Computed values

- lanthanum nickel manganese oxide (#14): r2SCAN+U maximum magnetic moment on an individual atom 2.73 μ_B, μ_0M_s 0.50 T, energetic preference for ferromagnetism over the lowest-lying alternative ordering 12.7 meV per magnetic atom [experiment: saturation moment per atom 0.42 μB (polycrystal, magnetization at 5 K); La2NiMnO6 (double perovskite): ordered moment 3 μB (ceramic, for Mn, neutron diffraction)]